First-principles data

| Compound | Space group | Case | Method | Remark | Result | experimental value |
|---|---|---|---|---|---|---|
| ZrSi | Fm-3m, #225 | - | LDA | - | density of states within about 0.2 eV of the Fermi level 0.244 states/eV per atom; mean Fermi velocity 4.599 10⁵ m/s; energy relative to the Cmcm structure 272.9 meV/atom | - |
| Ti2VSi2 | P4/mbm, #127 | - | BEEF-vdW | - | density of states within about 0.2 eV of the Fermi level 0.565 states/eV per atom | - |
| Ta2HfMoP4 | P3m1, #156 | using the Ta2NbMoP4 cell parameters | r2SCAN+SOC | - | density of states within about 0.2 eV of the Fermi level 0.261 states/eV per atom | - |
| LaNiAl4Ge2 | R-3m, #166 | - | optPBE-vdW | - | density of states within about 0.2 eV of the Fermi level 0.223 states/eV per atom | - |
| AlRu2B2 | P4/mbm, #127 | - | PBEsol | - | density of states within about 0.2 eV of the Fermi level 0.395 states/eV per atom; shear modulus (Hill average) 64.28 GPa; Young's modulus (Hill average) 179.4 GPa; elastic constant C11 337.8 GPa; elastic constant C12 293.5 GPa; elastic constant C13 196.4 GPa | - |
| RuPtCuAl3 | Amm2, #38 | - | BLYP | - | density of states within about 0.2 eV of the Fermi level 0.513 states/eV per atom | - |
| TiWPtCu | Pmmm, #47 | - | PBEsol | - | density of states within about 0.2 eV of the Fermi level 0.755 states/eV per atom; mean Fermi velocity 4.138 10⁵ m/s; shear modulus (Hill average) 84.04 GPa; Young's modulus (Hill average) 224.7 GPa; Drude plasma energy (mean over directions) 5.838 eV; resistivity times mean free path, ρλ (mean over directions) 7.799 10⁻¹⁶ Ω m² | - |
| LaScPt2Zn | I-4m2, #119 | -1.5% isotropic strain within the (001) plane | LDA | - | density of states within about 0.2 eV of the Fermi level 0.710 states/eV per atom | - |
| In3Pb | Pm-3m, #221 | - | WC | doubtful | density of states within about 0.2 eV of the Fermi level 0.397 states/eV per atom; mean Fermi velocity 10.33 10⁵ m/s | - |
| MgCuZn2Se4 | I-42m | on the lattice of MgAgZn2Se4 | PBEsol | - | density of states within about 0.2 eV of the Fermi level 0.615 states/eV per atom | - |
| Hf2NiAl3 | R-3m, #166 | - | M06-SX | - | density of states within about 0.2 eV of the Fermi level 0.421 states/eV per atom | - |
| Au3Zn | P4/mmm | - | HSE06 | - | density of states within about 0.2 eV of the Fermi level 0.241 states/eV per atom; mean Fermi velocity 12.26 10⁵ m/s | - |
| C49 TiSi2 | - | +3% [001] uniaxial strain | LDA | - | density of states within about 0.2 eV of the Fermi level 0.268 states/eV per atom; energy relative to the unstrained cell 10.35 meV/atom; uniaxial stress, positive in tension 8.013 GPa | - |
| HfGaAl | Imma, #74 | - | LDA | - | density of states within about 0.2 eV of the Fermi level 0.309 states/eV per atom | - |
| Fe6AlGe | P4/mmm, #123 | - | LDA (VWN) | - | density of states within about 0.2 eV of the Fermi level 0.617 states/eV per atom; spin polarisation near the Fermi level -61.67 %; largest spin moment on one atom 2.271 μB | - |
| AgYZn4 | P6/mmm, #191 | - | r2SCAN | - | density of states within about 0.2 eV of the Fermi level 0.464 states/eV per atom; Drude plasma energy (mean over directions) 5.956 eV; Drude plasma energy (in the basal plane) 6.106 eV; Drude plasma energy (along c) 5.641 eV; resistivity times mean free path, ρλ (mean over directions) 10.72 10⁻¹⁶ Ω m²; resistivity times mean free path, ρλ (in the basal plane) 10.46 10⁻¹⁶ Ω m² | - |
| HfCuAg | I4mm, #107 | using the HfAuAg cell parameters | BEEF-vdW | - | density of states within about 0.2 eV of the Fermi level 0.611 states/eV per atom; mean Fermi velocity 2.527 10⁵ m/s; Drude plasma energy (mean over directions) 2.662 eV; Drude plasma energy (in the basal plane) 2.811 eV; Drude plasma energy (along c) 2.335 eV; resistivity times mean free path, ρλ (mean over directions) 22.16 10⁻¹⁶ Ω m² | - |
| Al2TeS | R3m | on the lattice of Ga2TeS | LDA | - | density of states within about 0.2 eV of the Fermi level 0.267 states/eV per atom; mean Fermi velocity 6.515 10⁵ m/s | - |
| BaIrZn3 | I4mm, #107 | - | HSE06 | - | density of states within about 0.2 eV of the Fermi level 0.344 states/eV per atom | - |
| 1T-SiTe2 | - | -2% [11-20] uniaxial strain | HISS+SOC | - | density of states within about 0.2 eV of the Fermi level 0.257 states/eV per atom; mean Fermi velocity 5.337 10⁵ m/s | - |
| Mg2LiNi | P4/mmm, #123 | - | TPSS | - | density of states within about 0.2 eV of the Fermi level 0.588 states/eV per atom | - |
| BaSrPt2Ge6 | Amm2, #38 | [001] axis strained by -1.5%, remaining dimensions unchanged | rev-vdW-DF2 | - | density of states within about 0.2 eV of the Fermi level 0.325 states/eV per atom; energy relative to the unstrained cell 1.843 meV/atom; uniaxial stress, positive in tension -1.887 GPa | - |
| NiGe2 | Pnnm, #58 | - | PBEsol | - | density of states within about 0.2 eV of the Fermi level 0.378 states/eV per atom; shear modulus (Hill average) 59.49 GPa; Young's modulus (Hill average) 153.7 GPa; Poisson's ratio (Hill average) 0.291; longitudinal speed of sound in a polycrystal 5.199 km/s; transverse speed of sound in a polycrystal 2.821 km/s | - |
| BeTa | Cmcm, #63 | - | v2-sregTM | - | density of states within about 0.2 eV of the Fermi level 0.643 states/eV per atom; mean Fermi velocity 4.331 10⁵ m/s | - |
| hexagonal Mn3Ge | - | +0.8% isotropic strain within the (0001) plane | r2SCAN-L | - | density of states within about 0.2 eV of the Fermi level 0.603 states/eV per atom; spin polarisation near the Fermi level -12.09 %; largest spin moment on one atom 3.254 μB | unstrained Mn3Ge (hexagonal, breathing kagome, P63/mmc): ordered moment = 2.2 μB (for Mn, 10 K, polarized neutron diffraction) |
| ZrTaHf2 | Fm-3m | - | HSE06 | - | density of states within about 0.2 eV of the Fermi level 1.599 states/eV per atom; mean Fermi velocity 3.369 10⁵ m/s | - |
| W2RuPt | P4/mmm, #123 | - | HSE06 | doubtful | density of states within about 0.2 eV of the Fermi level 0.328 states/eV per atom | - |
| V4GeSiN2 | P-6m2, #187 | - | LDA | - | density of states within about 0.2 eV of the Fermi level 0.827 states/eV per atom | - |
| SrAgIn | Imm2, #44 | -1.5% isotropic strain within the (001) plane | r2SCAN+rVV10 | - | density of states within about 0.2 eV of the Fermi level 0.552 states/eV per atom; energy relative to the unstrained cell 2.919 meV/atom; mean in-plane stress, positive in tension -1.096 GPa | - |
| La2CuZn | R3m, #160 | - | vdW-DF | - | density of states within about 0.2 eV of the Fermi level 1.115 states/eV per atom; mean Fermi velocity 2.752 10⁵ m/s | - |
| Hf2RuAl3 | R-3m, #166 | - | LAK | - | density of states within about 0.2 eV of the Fermi level 0.703 states/eV per atom | - |
| WTa2 | P-1, #2 | - | PBEsol | - | density of states within about 0.2 eV of the Fermi level 0.942 states/eV per atom | - |